a CsMnBiCl6(11-20) slab (P312, trigonal) (3.4 Å thick) was studied in HSE06, where its magnetic moment per atom equals 0.6 μB/atom.

Within SevenNet-l3i5 (machine-learned potential), a neutral vacant tellurium site (site 3 of 5) in Mg3Cd3STe5 (P3m1, trigonal) (48-atom supercell, referenced to the pure elements) is found to have an E_f of 3.2 eV.

Ni6ZnGe (P4/mmm, tetragonal) was studied in PBEsol, where its ρ equals 9.295 g cm⁻³, its average nearest-neighbour interatomic distance equals 2.482 angstrom, its average nearest-neighbor distance around Ge (CN = 12) equals 2.488 angstrom and its average nearest-neighbor distance around Zn (CN = 12) equals 2.497 angstrom.

A neutral vacant oxygen site in Sr3AlO (Pm-3m, cubic) (40-atom supercell) was studied in PBEsol, where its electronic DOS in a window of about ±0.4 eV centered on the Fermi energy equals 0.731 states/eV per atom.

A neutral vacant fluorine site (next to 3 Li and 1 Mn) in Li2MnF5 (C2/c, monoclinic) (32-atom supercell) was studied in PBEsol+DMFT, where its maximum dynamically screened moment of a d shell in the paramagnetic state equals 4.884 μB and its largest instantaneous d-shell magnetic moment equals 4.895 μB.

A neutral vacant gallium site (site 1 of 3) in Y4ZnGa3 (Pmm2, orthorhombic) (32-atom supercell, referenced to the pure elements) was studied in r²SCAN, where its E_f equals 2.5 eV.

A neutral Ag interstitial in Ca2Ag3AlSn4 (P-4m2) (30-atom cell) was studied in HSE06, where its electronic DOS in a window of about ±0.4 eV centered on the Fermi energy equals 0.178 states/eV per atom.

Within r²SCAN, Mn substituting for Au in Nb3Au2 (I4/mmm) (1 in 10) is found to have an electronic DOS in a window of about ±0.4 eV centered on the Fermi energy of 0.650 states/eV per atom, a spin polarisation near the Fermi level of -5.96 %, a total spin magnetic moment of the cell of 4.276 μB and a largest local spin magnetic moment μ_spin of 4.100 μB.

La2AgCu (P4/mmm, tetragonal) was studied in PBEsol, where its C13 equals 49.73 GPa, its C33 equals 62.04 GPa, its C44 equals 25.79 GPa, its Hill-averaged Poisson ratio equals 0.366, its longitudinal acoustic velocity (polycrystalline average) equals 3.240 km/s and its transverse sound velocity v_t of the polycrystalline aggregate equals 1.491 km/s.

Within PBEsol+DMFT, a CrFe3Ir4(100) slab (I4/mmm, tetragonal) (7.5 Å thick) is found to have a maximum dynamically screened moment of a d shell in the paramagnetic state of 2.299 μB and a largest instantaneous d-shell magnetic moment of 2.639 μB.

scandium sesquitelluride (R-3c, rhombohedral) was studied in PET-OMat-S (machine-learned potential), where its Voigt–Reuss–Hill shear modulus equals 22.21 GPa, its VRH-averaged elastic modulus E equals 57.82 GPa, its C11 equals 72.33 GPa, its C12 equals 32.17 GPa, its C13 equals 37.82 GPa and its C33 equals 77.84 GPa.

Within MACE-MPA-0 (machine-learned potential), La2Y3Bi4Sb (Imm2, orthorhombic) is found to have a Voigt–Reuss–Hill shear modulus of 28.52 GPa, a VRH-averaged elastic modulus E of 71.77 GPa, a highest phonon frequency at q = 0 for the cell used in the calculation of 140.2 cm^-1, a mixing enthalpy with respect to Immm La5Bi4Sb and Immm Y5Bi4Sb of 14.29 meV atom⁻¹, a Hill-averaged Poisson ratio of 0.258 and a longitudinal acoustic velocity (polycrystalline average) of 3.432 km/s.

Mg2HfGeO6 (R3, rhombohedral) was studied in TM (remark: doubtful: the cell isn't fully relaxed), where its volume per atom equals 11 Å^3/atom.

Within LDA, strontium zincate (P3121, trigonal) is found to have a volume per atom of 15 Å^3/atom. As measured, SrZnO2 (Pnma) has a volume of 13.90 Å³/atom (diffraction).

FeCo2 (P21/m, monoclinic) was studied in PBEsol, where its magnetic moment per atom equals 0.9 μB/atom.

Within HSE06+D3(BJ), a neutral Se vacancy (site 4 of 5) in Hf2SnSe5Te (Cm) (27-atom cell, from the pure elements) (remark: doubtful: it includes the strain energy of another functional's geometry) is found to have an E_f of 2.1 eV.

Within SOGGA, a lithium-on-gallium substitution (14-fold site) in ScCoGa3 (Pm-3m, cubic) (1 in every 18 substituted) is found to have a substitutional energy of -0.1 eV.

A potassium-on-barium substitution in ordered BaMg0.5Zn1.5Si2 (P-4m2, tetragonal) (1 in every 8 substituted) was studied in r²SCAN, where its substitutional energy equals 1.8 eV.

La4AgZn2Al (C2/m, monoclinic) was studied in r²SCAN, where its a equals 9.265 angstrom, its unit-cell parameter b equals 16.09 angstrom, its cell length c equals 9.264 angstrom, its ρ equals 6.271 g cm⁻³, its average nearest-neighbour interatomic distance equals 3.239 angstrom and its interaxial angle β in the conventional cell equals 109.1 °.

Within MACE-MPA-0 (machine-learned potential), a neutral vacant niobium site in TaNbO5 (C2, monoclinic) (28-atom supercell, referenced to the pure elements) is found to have an E_f of 12.3 eV.

Within PBEsol, a neutral N vacancy in SrCaNI (P-6m2) (32-atom cell) (remark: doubtful) is found to have a calculated largest gap near E_F of 0.745 eV.

Within MACE-MPA-0 (machine-learned potential), Sc6Pb2S (P-3m1, trigonal) is found to have a C44 of 28.12 GPa, a highest phonon frequency at q = 0 for the cell used in the calculation of 358.3 cm^-1, a Hill-averaged Poisson ratio of 0.315, a longitudinal acoustic velocity (polycrystalline average) of 4.224 km/s, a transverse sound velocity v_t of the polycrystalline aggregate of 2.195 km/s and a Debye temperature Θ_D from the average sound velocity of 257.2 K.

Within r2SCAN+SOC, a Zr2AuGe2(100) slab (P4/mbm, tetragonal) (6.8 Å thick) (remark: doubtful: it includes the strain energy of another functional's geometry) is found to have an E_surf of 1.6 J m-2.

An indium-on-germanium substitution (site 2 of 2) in ordered Sn0.25Ge0.5Si0.25Se2 (P2, monoclinic) (1 in every 8 substituted) was studied in LDA (remark: doubtful: it includes the strain energy of another functional's geometry), where its substitutional energy equals 0.4 eV.